DFT results

With HSE, we obtain for Sc<sub>3</sub>Co<sub>2</sub>Zn (No. 123) (opposite spins on successive (110) layers) (remark: doubtful) a volume of 17.6 Å³ per atom.
Calculations on FeCo4Pd (P6/mmm) with EAM (force field) yield a volume of 12.0 Å³ per atom.
With OFR2, we obtain for Ba<sub>3</sub>Ga<sub>2</sub>Ge<sub>2</sub> (No. 71) a volume of 30.0 Å³ per atom.
With TM, we obtain for MnTe (P63/mmc) (remark: not the ground state) a volume of 21.8 Å³ per atom. Measurements on MnTe (Fm-3m) find a volume of 26.73 Å³/atom (diffraction).